Simulation summary

- Sb₂Se₂S (Pnma, orthorhombic): r2SCAN+rVV10 bulk modulus 25 GPa
- GaBeCuSe₃ (Cm, monoclinic): r2SCAN shear modulus 38 GPa, Young's modulus 97 GPa
- Al₁₅Mg₂Ba₂ (101̄1) surface (R3̄m, rhombohedral): r2SCAN+rVV10 surface energy 0.88 J/m²
- Nb₃SiN (Cmcm, orthorhombic): r2SCANh net magnetic moment 0.00 μB per atom
- CdC4HO4N3·2H2O (P21/c): r2SCAN+rVV10 density 2.61 g/cm³, energy above competing phases 127 meV/atom, cohesive energy 4.76 eV/atom
- Zr2Cu (C2/m), (010) surface: r2SCAN work function 3.34 eV
- NbTiB₂ (001) surface (Amm2, orthorhombic): r2SCAN (remark: on the Nb side of (001), next to Nb) barrier to splitting adsorbed NH3 in r2SCAN 0.51 eV, energy of NH3's fragments side by side in r2SCAN -2.48 eV, transition-state energy for splitting NH3 in r2SCAN -0.566 eV
- RuTaP (013) surface (Pnma, orthorhombic): r2SCAN surface energy 2.30 J/m²
- Mg3SeS2 (Cc), start: r²SCAN: G₀W₀@r2SCAN least direct gap by G0W0 from r2SCAN 5.11 eV, excess of the least direct gap over the band gap by G0W0 from r2SCAN 0.00 eV
- TaTiSi (013) surface (Fddd, orthorhombic): r2SCAN surface energy 2.51 J/m²
- Bi₄Ti₅ (I4/m, tetragonal): r2SCAN elongation of the equilibrium shape 2.63, flatness of the equilibrium shape 1, share of the equilibrium shape on its main form of face 77.9 %, mean surface energy of the equilibrium shape 0.50 J/m², formation energy of a 5 nm particle -0.145 eV per atom, sphericity of the equilibrium shape 0.78
- TmLuOs (Pnma): HSE06 (remark: 4f levels left out) calculated band gap 0.00 eV
- Tl₄Y₁₀C₃ (I4/mmm, tetragonal): r2SCAN (remark: the magnetic order is undecided) net magnetic moment 0.08 μB per atom
- Heusler MgNi2In (Fm-3m): r2SCAN density 7.44 g/cm³, energy above competing phases 15 meV/atom, cohesive energy 3.54 eV/atom, states at Fermi level 0.57 per eV per atom
- Ti₂ErNaO₆ (Pmc2₁, orthorhombic), neutral V_O center, in the oxygen-rich limit: r2SCAN formation energy 5.99 eV
- Bi₃SbSe₆ (Cm, monoclinic): r2SCAN+rVV10 volume 28.6 Å³ per atom
- RbPbAsO4 (Pnma): r2SCAN volume 17.6 Å³ per atom
- InLaO (P4/nmm, tetragonal): r2SCAN volume 23.9 Å³ per atom
- ordered Cd₀.₈Zn₀.₂O (R3m, rhombohedral): HSE06 calculated least direct gap 1.08 eV [experiment: Cd0.8Zn0.2O (alloy, Fm-3m): optical gap = 2.52 eV (film, Optical gap)]
- barium metaniobate (Pbam, orthorhombic): r2SCAN shear modulus 61 GPa, Young's modulus 158 GPa
- LaNb7O12 (P21/c), interstitial H: a hydrogen-like model (on r2SCAN's band mass) (remark: a hydrogen-like estimate) defect's donor level, below the conduction-band bottom 0.04 eV, defect's deepest level, from the nearer band edge 0.04 eV
- GaCsH₃ (100) surface (C2/m, monoclinic): r2SCAN ionization potential 4.08 eV
- MoZrN (P4/nmm, tetragonal): the RPA on formation and cohesion (on r2SCAN's orbitals) cohesive energy by the RPA 6.89 eV per atom
- Ag2W2O7 (P-1): r2SCAN+rVV10 bulk modulus 78 GPa
- LaNaSb (P6₃/mmc, hexagonal): r2SCAN formation energy -0.87 eV per atom
- Sn₂Ga₄RuGd₂ (I4/mmm, tetragonal): r2SCAN density 7.96 g/cm³, energy above competing phases 22 meV/atom, cohesive energy 4.16 eV/atom, states at Fermi level 0.32 per eV per atom
- ZrSbSe (C2/m, monoclinic): r2SCAN+rVV10 density 7.05 g/cm³, energy above competing phases 31 meV/atom, cohesive energy 4.91 eV/atom, states at Fermi level 0.04 per eV per atom
- NbSn₁₆Ca₇O₃₂ (Cm, monoclinic): r2SCAN (remark: the magnetic order is undecided) largest atomic moment 1.19 μB, magnetisation 0.04 T, lead of parallel spins over the best other order -1 meV per magnetic atom
- Ir₂ThSi₂ (102) surface (P4/nmm, tetragonal): r2SCAN surface energy 1.94 J/m²
- HfZn₂O₄ (C2/m, monoclinic): derived from HSE06, and from the study of self-trapping (r2SCAN, with the carrier's self-interaction removed), with any spin-orbit correction calculated band gap, with any spin-orbit shift, less the depth of the self-trapped hole's level 3.28 eV
- PaTmO₄ (P4/mmm, tetragonal): the study of doping limits (r2SCAN, against HSE06's band edges) n-type doping limit below the conduction-band bottom -0.17 eV, p-type doping limit above the valence-band top 1.49 eV
- V3S4 (P63/m): r2SCAN volume 18.4 Å³ per atom [experiment: volume = 16.99 Å³/atom (295 K, diffraction)]